Computed values

B8As4BiSb3 (I-4m2)
functional: PBE
heat of formation: 0.3 eV per atom

orthorhombic Co2NiPt2CuAl6 (Pmm2)
functional: PBE
remark: doubtful: it includes the strain energy of another functional's geometry
heat of formation: -0.6 eV per atom

tetragonal Zr3Si (P4_2/n)
functional: r²SCAN
heat of formation: -0.6 eV per atom
observed: formation enthalpy -52 kcal/mol (single crystal, 298.15 K)

Pt2Pd2Se4Te3S, sheet
functional: r²SCAN
heat of formation: -0.3 eV per atom

monoclinic ordered Hf0.5Ti0.5O2 (C2/m)
functional: PBE
remark: doubtful: it includes the strain energy of another functional's geometry
heat of formation: -3.3 eV per atom
observed: HfTiO4 (orthorhombic alpha-PbO2 type, disordered, Pbcn): formation enthalpy -2034 kJ/mol (powder, 298 K, oxide-melt solution calorimetry with tabulated oxide enthalpies)

tetragonal Sr2Mg3InAg2 (I4mm)
functional: PBEsol
heat of formation: -0.1 eV per atom

L12 LaTl3 (Pm-3m)
functional: SevenNet-0 (machine-learned potential)
heat of formation: -0.4 eV per atom
observed: formation enthalpy -43.27 kcal/mol (AuCu3 type, 298 K, DTA)

monoclinic In2Ga3AlAs6 (Cm)
functional: vdW-DF
remark: doubtful: it includes the strain energy of another functional's geometry
heat of formation: -0.3 eV per atom

ZnI2O6 (P3), sheet, 1 layer
functional: PBEsol+D3
remark: doubtful: it includes the strain energy of another functional's geometry
heat of formation: -0.4 eV per atom

LuBiAl2O6 (R3)
functional: PBEsol
heat of formation: -2.7 eV per atom

trigonal WSi3C4 (P3m1)
functional: SCAN
remark: doubtful: it includes the strain energy of another functional's geometry
heat of formation: 0.0 eV per atom

spinel CdIn2O4 (Fd-3m)
functional: PBEsol
heat of formation: -1.6 eV per atom